Simulation summary

In the lab, C2H8ClN5O (P-1) at ambient pressure shows a volume of 9.67 Å³/atom (120 K, diffraction). C2H8ClN5O (P-1) (at 6 GPa) was studied in r²SCAN+rVV10, where its cell volume per atom equals 7.6 Å³ per atom.
NiCu6 (C2/m) (-0.75% uniaxial strain along [010]) was studied in MEAM (force field), where its cell volume per atom equals 11.6 Å³ per atom.